Simulation summary

When InGaP2 (space group Cm) (-0.75% uniaxial strain along [100]) is calculated with PBE0@PBE, the calculated smallest direct gap is 2.147 eV. Experiment gives unstrained InGaP2 (alloy, F-43m) a band gap of 1.9 eV (295 K).
When MoSeTe (space group P-6m2) is calculated with rSCAN, the calculated smallest direct gap is 0.560 eV.